Calculations on F6IrNaRb (No. 149) with SevenNet-0 (machine-learned potential) yield a volume of 19.1 Å3/atom.
With PET-OMAD-S (machine-learned potential), we obtain for zinc bromide (ZnBr2) (No. 122) a volume of 29.5 Å3/atom. When ZnBr2 (I41/acd) is measured, the volume is 29.42 Å³/atom (diffraction).
Calculations on Au3BiCo2In2 (No. 25) (at 12 GPa) with PET-OMat-S (machine-learned potential) yield a volume of 17.0 Å3/atom.
Calculations on Ti2CuAl (P21/m) (+1.2% uniaxial strain along [100]) with r²SCAN yield a volume of 15.3 Å3/atom.
With r²SCAN, we obtain for Ga2NSb (No. 156) (at 15 GPa) a volume of 16.0 Å3/atom.
Calculations on post-perovskite ferric oxide (No. 63) ((010) biaxial strain, ε = +2.4%) with PBEsol (remark: doubtful) yield a volume of 8.8 Å3/atom. Experiment gives unstrained Fe2O3 (R-3c) a volume of 10.06 Å³/atom (diffraction).
With r²SCAN, we obtain for CrF6Mo (No. 148) a volume of 12.5 Å3/atom.
With HSE06, we obtain for NdSbSc (No. 139) a volume of 27.4 Å3/atom.
With PBEsol, we obtain for CdAt2 (I-42d) a volume of 42.9 Å3/atom.
Calculations on Ni2SSe (Cmmm) with PET-OMat-S (machine-learned potential) yield a volume of 17.4 Å3/atom.
With LDA, we obtain for carbon tetraiodide (CI4) (No. 121) (under uniaxial strain of +1.6% in the [110] direction) a volume of 33.0 Å3/atom.
Calculations on AlSc2 (No. 194) ((10-10) biaxial strain, ε = +0.5%) with PBEsol yield a volume of 20.8 Å3/atom.